Computed values

Q: What does GGA-PBEsol give for intermetallic Zr2Co2Zn (C2/m, no. 12) (remark: doubtful: it relaxed to a cell whose proportions differ from the given one's by over 8%)?
A: The mean atomic volume is 15 Å3/atom.

Q: What does r²SCAN give for zirconia (P42/nmc, no. 137)?
A: The mean atomic volume is 11 Å3/atom.
When it is measured, the volume is 11.16 Å³/atom (diffraction).

Task: estimate the r2SCAN+SOC result for WMo2Si6 (tungsten molybdenum silicide) (Fmmm, no. 69).
Answer: mean atomic volume 13 Å3/atom

Task: estimate the r²SCAN result for BaPtTe (barium platinum telluride) (Cmcm, no. 63).
Answer: mean atomic volume 29 Å3/atom

Q: What does PET-OMat-S (machine-learned potential) give for Y2Ni4GaGe3 (yttrium nickel gallium germanide) (P-4m2, no. 115)?
A: The mean atomic volume is 16 Å3/atom.

Task: estimate the r²SCAN result for intermetallic Au5Ag6Zn (Immm, no. 71).
Answer: mean atomic volume 17 Å3/atom

Task: estimate the PET-OMat-S (machine-learned potential) result for V3Cr3Ge2 (R32).
Answer: mean atomic volume 13 Å3/atom

Task: estimate the r²SCAN result for PbSnSTe (C2/m) (remark: doubtful: the cell's symmetry or starting geometry may have kept it from a lower structure).
Answer: mean atomic volume 29 Å3/atom

Task: estimate the PET-OMat-S (machine-learned potential) result for intermetallic Mg4Zr5 (I4/mmm, no. 139).
Answer: mean atomic volume 22 Å3/atom

Q: What does PET-OMat-S (machine-learned potential) give for intermetallic Y6AuAg5 (P2/m, no. 10)?
A: The mean atomic volume is 24 Å3/atom.

Task: estimate the r²SCAN result for intermetallic La3RhPt2Sn3 (P-62m, no. 189).
Answer: mean atomic volume 24 Å3/atom

Q: What does r²SCAN give for Ga2SSe2 (Cm)?
A: The mean atomic volume is 24 Å3/atom.

Task: estimate the HSE06+D3 result for Ta3VSe10 (tantalum vanadium selenide) (Pm, no. 6).
Answer: mean atomic volume 32 Å3/atom

Q: What does GGA-PBEsol give for Cd2MnNbO6 (cadmium manganese niobium oxide) (C2, no. 5) (remark: not the ground state)?
A: The mean atomic volume is 12 Å3/atom.

Task: estimate the PET-OMAD-S (machine-learned potential) result for BaSbAs (P3m1) (remark: doubtful).
Answer: mean atomic volume 31 Å3/atom

Q: What does r2SCAN+rVV10 give for WCo2Al (P4/mmm)?
A: The mean atomic volume is 12 Å3/atom.